Simulation summary

According to DFT-r2SCAN, Ba2ZrFeO6 in No. 225 has a magnetic moment per atom of 0.4 Bohr magnetons per atom.
At the RPBE level, Co2AgCu3 in No. 6 (at the lattice parameters of Pt2AgCu3) shows a magnetic moment per atom of 0.6 Bohr magnetons per atom.
According to DFT-PBEsol, In4Al2P3Sb3 in No. 8 has a B0 of 57 GPa.
According to DFT-PBEsol, a two-dimensional (2D) nanosheet of ZrSeTe (in-plane uniaxial ε = +1.6%, ⊥ shortest lattice translation, other dimensions kept constant) has a WF of 5.0 eV.
According to DFT-PBEsol, NiZn3 in No. 221 (at the lattice parameters of NiPt3) has a B0 of 72 GPa.
According to PBE+D4, MgZn3S4 in Pm has a calculated band gap Eg of 2.4 eV. Measurements on Zn0.75Mg0.25S (alloy, P63mc) find a band gap of 3.95 eV (film, 300 K, optical transmission).
At the DFT-HSE06 level, 1T-hafnium(IV) selenide shows a calculated Eg^dir of 2.170 eV. Experimentally, it has a smallest direct gap of 2.02 eV (1T, reflectivity).
At the GW (G0W0@PBE) level, ordered Al0.5Ga0.5As in No. 115 shows a calculated Eg^dir of 1.776 eV.
According to AM05, ordered Sn0.5Ge0.5 in No. 186 has a V/N of 29 Å³ per atom.
At the DFT (LDA) level, NaAg2PS4 in No. 121 (uniaxial strain ∥ [001]: -2.4%) shows a unit-cell parameter a of 6.022 angstrom, a cell parameter along the c axis of 9.154 angstrom, a theoretical density of 3.981 g cm⁻³, a mean distance to the closest neighbouring atom of 2.245 angstrom, a shortest center-to-vertex distance in the S coordination polyhedron of 2.051 angstrom and a first-shell S bond distance (max.) of 2.051 angstrom.
At the DFT-PBEsol level, ordered Ge0.25Si0.75C in No. 156 (-0.5% (0001) biaxial strain) (remark: without LO-TO splitting) shows an ω_max(Γ) of 903 cm-1.
At the DFT-PBE level, CsRbPb2Br6 in P4/mmm shows a formation enthalpy of -1.4 eV per atom.
At the DFT-PBEsol level, a two-dimensional (2D) nanosheet of ordered W0.5Mo0.5O3 (remark: doubtful) shows an ionisation energy of 8.6 eV.
At the DFT-PBEsol level, ordered Ge0.125Si0.875 in No. 38 shows a unit-cell parameter a of 3.872 angstrom, a cell length b of 7.734 angstrom, a cell parameter along the c axis of 10.92 angstrom, a theoretical density of 2.734 g cm⁻³, a mean distance to the closest neighbouring atom of 2.359 angstrom and a shortest center-to-vertex distance in the Si coordination polyhedron of 2.349 angstrom.
According to PET-OMAD-S (machine-learned potential), Cd4S3Se in Pm has a V/N of 26 Å³ per atom.
According to DFT-PBEsol, hcp elemental cadmium (external pressure of 4 GPa) has a resistivity–mean free path product in the basal plane of 12.62 10⁻¹⁶ Ω m² and a c-axis resistivity–mean free path product of 10.03 10⁻¹⁶ Ω m².
At the DFT (LDA) level, SrCd2As2 in No. 164 shows a formation enthalpy of -0.7 eV per atom.
At the HSE06@PBE level, InB5N6 in No. 189 shows a calculated band gap Eg of 4.7 eV.
According to DFT-PBE, Rb2KCrF6 in No. 225 has a calculated band gap Eg of 2.5 eV.
At the LDA+SOC level, PdPtNi2Si4 in No. 6 (uniaxial strain ∥ [010]: +3%) shows a N(E) within ~0.2 eV of EF of 0.258 states/eV per atom.
At the DFT-PBEsol level, TaN in P-62m shows a V/N of 11 Å³ per atom. Experiment gives it a volume of 11.34 Å³/atom (diffraction).
At the DFT-PBE level, Nb3P in No. 121 (at the lattice parameters of Mo3P) shows a N(E) within ~0.4 eV of EF of 0.761 states/eV per atom.
According to PET-OMat-S (machine-learned potential), ordered GaP0.25As0.75 in No. 38 (+3% (001) biaxial strain) has a V/N of 24 Å³ per atom.
According to DFT-HSE06, SrAl2TiO6 in No. 123 (at the lattice parameters of SrAl2HfO6) has a calculated band gap Eg of 1.3 eV.